DFT results

CdInAlTe4 (I-4), on the lattice of ZnInAlTe4
functional: PET-MAD-S 1.6 (machine-learned potential)
lowest ω_opt(Γ) (< 0 if imaginary): 52.58 1/cm

Pb3HgSe3Te (R3m)
functional: PBEsol
theoretical min. direct gap: 0.536 eV

Mg2Er (I41/amd)
functional: PBEsol
volume: 26 Å³ per atom
experiment: Mg2Er (P63/mmc): volume = 25.20 Å³/atom (diffraction)

ordered Ta0.5Nb1.5CSe2 (Cm)
functional: rVV10
average DOS within approximately ±0.4 eV of the Fermi level: 0.254 states/eV per atom
isotropic shear modulus μ (Hill approximation): 36.17 GPa
polycrystalline Young's modulus (Hill): 91.96 GPa
maximum phonon frequency at Γ (simulation cell): 576.6 1/cm
mixing enthalpy with respect to R-3m Nb2CSe2 and R-3m Ta2CSe2: -2.223 meV per atom
νH: 0.271

K2AlH5 (P4/mmm)
functional: LDA
volume: 14 Å³ per atom

ordered HgS0.25Se0.75 (Pmmm)
functional: LDA
remark: doubtful: it includes the strain energy of another functional's geometry
heat of formation: -0.1 eV/atom

K2PtSe2 (Cmc21)
functional: r2SCAN
ε(0): 9

TiRu5 (Cmmm)
functional: PET-OMat-S (machine-learned potential)
volume: 14 Å³ per atom

TiPt2Se4Te2 (P-3m1), -1% uniaxial strain along [11-20]
functional: LDA
net magnetization: 0.0 μ_B/atom

indium bismuthide (InBi) (P4/nmm), +0.75% shear strain between [100] and [001]
functional: r2SCAN
remark: doubtful: it relaxed to a cell whose proportions differ from the given one's by over 8%; without LO-TO splitting
highest Γ-point phonon frequency: 137 1/cm

zinc telluride (ZnTe), +4.5% shear strain between [001] and [110]
functional: optB88-vdW
total energy per atom referenced to zero strain: 4.882 meV per atom
σ_shear: 1.184 GPa

ScHfTi2N4 (P2/m)
functional: PBEsol+DMFT
highest long-lived on-site d-electron moment in the paramagnetic (PM) phase: 0.105 μ_B
maximum equal-time d-shell moment: 1.427 μ_B
effective mass enhancement: 1.162

cubic antiperovskite Ca3AuN, -1.2% uniaxial strain along [001]
functional: PBEsol
average DOS within approximately ±0.2 eV of the Fermi level: 0.502 states/eV per atom
total energy per atom referenced to zero strain: 1.105 meV per atom
tension-positive uniaxial stress: -1.377 GPa

Cs2RuClBr5 (I4mm)
functional: PBEsol+SOC
theoretical energy band gap: 0.0 eV

RbAg2RhF6 (R-3)
functional: r2SCAN
remark: doubtful
hole effective mass mh* harmonically averaged over directions: 7.553 m_0

CsSrCO3F (P-6m2)
functional: DD-RSH-CAM
theoretical energy band gap: 9.1 eV

Cs2TeCl4I2 (I4/mmm)
functional: PBEsol
hole effective mass mh* harmonically averaged over directions: 2.358 m_0
isotropic shear modulus μ (Hill approximation): 5.01 GPa
polycrystalline Young's modulus (Hill): 13.06 GPa
elastic constant C11: 19.12 GPa
elastic constant C12: 7.29 GPa
elastic constant C13: 9.06 GPa

RbInAsH (P3m1)
functional: PBEsol
remark: doubtful
orientationally averaged electronic relative permittivity εr,∞: 8.802
direction-averaged n(0): 2.967

magnesium selenide (MgSe) (F-43m), on the lattice of MgPo
functional: r2SCAN
ε(0): 12

ordered AlGeSe1.5S0.5 (Fmm2)
functional: r2SCAN
volume: 23 Å³ per atom

TiNbRu3Ag (Amm2)
functional: HISS
average DOS within approximately ±0.2 eV of the Fermi level: 0.436 states/eV per atom

Ba6MoWO12 (R-3)
functional: PET-OMat-S (machine-learned potential)
isotropic shear modulus μ (Hill approximation): 24.88 GPa
polycrystalline Young's modulus (Hill): 67.60 GPa
elastic constant C11: 122.8 GPa
elastic constant C12: 59.23 GPa
elastic constant C13: 61.60 GPa
elastic constant C33: 108.1 GPa

PdNiSb (F-43m)
functional: PBEsol
incompressibility: 145 GPa

ZrPdAl (P63/mmc), on the lattice of ZrNiAl
functional: r2SCAN
mean NN distance: 2.632 Å
average nearest-neighbor distance at the 11-coordinate Pd site: 2.793 Å